Simulation summary

Q: What does DFT-r2SCAN give for Ta3B4 (space group No. 71)?
A: The electron-phonon coupling constant λ is 0.366 and the electrons' mean free path at 300 K is 11.72 nm.

Task: estimate the r2SCAN+rVV10 result for Ba2MnTeO6 (space group No. 225) (under biaxial strain of -0.75% in the (001) plane) (remark: not the ground state).
Answer: largest spin moment on one atom 4.354 μB
Measurements on unstrained Ba2MnTeO6 (Fm-3m) find an ordered moment of 4.34 μB (for Mn, 2.1 K, neutron powder diffraction).

Q: What does DFT-PBEsol give for Hg7S3Te4 (space group No. 44)?
A: The formation energy is -0.15 eV/atom.

Q: What does PET-MAD-S 1.6 (machine-learned potential) give for Cd5SSe3Te (space group R3m) (-2.4% uniaxial strain along [11-20])?
A: The volume is 29.0 Å³/atom.

Q: What does optB88-vdW give for In4AuSb5 (space group No. 44) (in the unit cell of In4GaSb5)?
A: The density of states within about 0.2 eV of the Fermi level is 0.494 states/eV per atom.

Task: estimate the r2SCAN+rVV10 result for Mo3IrRuAl3 (space group P3m1).
Answer: density of states within about 0.2 eV of the Fermi level 0.390 states/eV per atom

Q: What does DFT (LDA) give for Zn2SnS2Se (space group No. 156)?
A: The volume is 22.0 Å³/atom.

Task: estimate the optB88-vdW result for In2AlGaAs2Sb2 (space group Pm).
Answer: volume 30.1 Å³/atom

Task: estimate the DFT-r2SCAN result for zirconium disilicide (ZrSi2) (space group No. 65).
Answer: density of states within about 0.2 eV of the Fermi level 0.295 states/eV per atom, Drude plasma energy (mean over directions) 3.739 eV, resistivity times mean free path, ρλ (mean over directions) 21.79 10⁻¹⁶ Ω m² and energy relative to the Cmcm structure 102.3 meV/atom

Q: What does EAM (force field) give for TaW3 (space group No. 71) (under biaxial strain of +1% in the (001) plane)?
A: The energy relative to the unstrained cell is 4.816 meV/atom and the mean in-plane stress, positive in tension is 4.630 GPa.

Q: What does DFT-HSE06 give for W2IrNi (space group No. 123)?
A: The lowest optical phonon at the zone centre (negative if imaginary) is 122.8 cm⁻¹.

Q: What does MACE-MPA-0 (machine-learned potential) give for La2PdCuGe2 (space group No. 187) (P = 6 GPa)?
A: The lowest optical phonon at the zone centre (negative if imaginary) is -30.66 cm⁻¹.